DFT results

## Co₂Fe₄NiPt in C2/m, monoclinic, biaxially strained by -2% in the (001) plane
DFT (PBE) results
lattice constant a: 8.746 Å
lattice constant b: 5.031 Å
lattice constant c: 4.498 Å
density: 10.53 g/cm³
mean distance to the nearest neighbour: 2.496 Å
shortest distance from Co to its first shell of neighbours: 2.496 Å

## L12 LaPd₃
DFT (PBE) results
remark: without LO-TO splitting
highest zone-center phonon frequency: 147 cm⁻¹

## PtS₄Zr in P2/c, monoclinic
PBE+D3(BJ) results
mean electron effective mass: 1.13 electron masses

## Zn3SSe2 in I-4m2
Stillinger-Weber (force field) results
volume: 21.9 Å³ per atom

## GaPN2O in Cm, -3% biaxial strain in the (001) plane
DFT (PBEsol) results
calculated band gap: 4.02 eV

## GeBi4Te7 in P-3m1, +6.75% shear strain between [1-100] and [0001]
rev-vdW-DF2 results
calculated band gap: 0.29 eV
expt.: unstrained GeBi4Te7 (P-3m1): band gap = 0.21 eV (powder, temperature dependence of resistivity in the intrinsic region)

## ordered Cd₀.₅Mg₀.₅S₀.₅Se₀.₅ in P3m1, trigonal, +1.5% [11̄00] uniaxial strain, lateral dimensions fixed
DFT (r2SCAN) results
calculated smallest direct gap: 1.639 eV

## CoGe₂O₇Rb₄ in P1̄, triclinic
DFT (r2SCAN) results
largest spin moment on one atom: 2.630 μB

## ordered RuGe₀.₂₅Si₀.₇₅ in R3, rhombohedral, -2.4% axial strain in the [0001] direction
DFT (r2SCAN) results
volume: 13.2 Å³ per atom

## hexagonal FH₄N
DFT (r2SCAN) results
remark: doubtful
hole mass (harmonic mean over directions): 7.235 m_e

## GaGe₂SbTe₅ in P3m1, trigonal, +2.4% axial strain in the [0001] direction
rev-vdW-DF2 results
volume: 28.7 Å³ per atom

## AgCl₂Na in P3m1, trigonal
vdW-DF2 results
volume: 23.9 Å³ per atom

## K3TiF7 in P4/mbm
DFT (PBE) results
remark: without LO-TO splitting
highest zone-center phonon frequency: 614 cm⁻¹

## gray selenium (Se)
PET-MAD-S 1.6+D3(BJ) (machine-learned potential) results
remark: doubtful: it relaxed to a cell whose proportions differ from the given one's by over 8%
bulk modulus: 12 GPa
expt.: bulk modulus = 9.1 GPa (hexagonal, 298 K)

## α-germanium monosulfide in Pnma, orthorhombic, at 2 GPa
DFT (PBEsol) results
volume: 18.7 Å³ per atom
expt.: GeS (Pnma) at ambient pressure: volume = 20.48 Å³/atom (diffraction)

## In₃N₈Sc₂Y₃ in Cm, monoclinic, biaxially strained by +1% in the (010) plane
DFT (r2SCAN) results
lattice constant a: 22.20 Å
lattice constant b: 3.331 Å
lattice constant c: 5.794 Å
density: 6.333 g/cm³
mean distance to the nearest neighbour: 2.333 Å
shortest distance from In to its first shell of neighbours: 2.326 Å